Calculated properties

We ran GGA-PBE on MnMo2O7 (P42/m) and found that its net spin moment is 0.0 Bohr magnetons per atom.
We ran the Hubbard-I limit (on PBEsol, with multiplets scaled to measurement) on Li5Nd3C2 (P4/mmm) and found that its Hubbard-I f-ion valence is 3 and its energy cost of promoting an electron from the occupied bands into the f states within Hubbard-I is 2.0 eV.
When LuSeF (P63/mmc) is calculated with r²SCAN, the atomic volume is 20 Å3/atom.
We ran r²SCAN on LuAu2Sn (Fm-3m) and found that its E_f is -0.6 eV per atom.
When manganese thiochromite (MnCr2S4) (Pm) is calculated with r²SCAN, the ρ is 3.79 g/cm3, the energy relative to competing phases is 56 meV per atom and the cohesive energy of the solid is 4.20 eV per atom.
We ran r²SCAN on ScZr2Ge2 (P4/mbm) and found that its maximum local magnetic moment is 0.19 μ_B, its saturation magnetisation μ_0M_s is 0.10 T, its spin polarization ratio at the Fermi energy (absolute value) is 24 % and its min(E_non-FM) − E_FM is 8 meV per magnetic atom.
When RbIF6 (P63mc) is calculated with GGA-PBE, the E_f is -1.9 eV per atom.
When BaPd5Pb3 (Cmcm) (no spin) is calculated with r²SCAN, the ρ is 10.36 g/cm3, the cohesive energy of the solid is 3.87 eV per atom and the density of states at the Fermi level is 0.44 per eV per atom.